DFT results

When NbRuCu4 (F-43m) is calculated with DFT (r2SCAN), the E_form is 0.0 eV atom⁻¹. We ran DFT (PBEsol) on triclinic Y₆Ga₂Se₉S₃ (P1) and found that its E_form is -1.6 eV atom⁻¹. We ran hybrid DFT (HSE06) on cubic K₂NiF₆ (Fm3̄m) and found that its E_form is -2.4 eV atom⁻¹. In experiments on K2NiF6 (Fm-3m), the formation enthalpy is -1963 kJ/mol (at 298 K, by solution calorimetry). We ran DFT (LDA) on a neutral Se-on-Sb antisite defect (Se_Sb) (site 1 of 2) in triclinic K₂Sb₂SeTe₃ (P1) (32-atom supercell, referenced to the pure elements) (remark: doubtful) and found that its energy of formation is 1.0 eV. We ran r2SCAN+SOC on tetragonal MgSc₂Ni (P4/mmm) and found that its density of electronic states g(E) within roughly 0.4 eV on either side of the Fermi level is 0.716 states/eV per atom. When monoclinic Fe₃Pt₂Ni (C2/m) is calculated with TASK, the magnetic moment per atom is 1.8 Bohr magnetons per atom. We ran hybrid DFT (HSE06) on the (101̄0) surface of hexagonal Ca₂Pd₃Sb (P6₃/mmc) (film thickness 9.7 Å) (remark: doubtful: it includes the strain energy of another functional's geometry) and found that its surface energy per unit area is 0.9 J m-2. When Ca incorporated on the Y sublattice (Ca_Y) (16-fold site) in monoclinic Y₃Ru₃Ga₈ (C2/m) (1/6 substitution) is calculated with r2SCAN+SOC, the density of electronic states g(E) within roughly 0.4 eV on either side of the Fermi level is 0.481 states/eV per atom.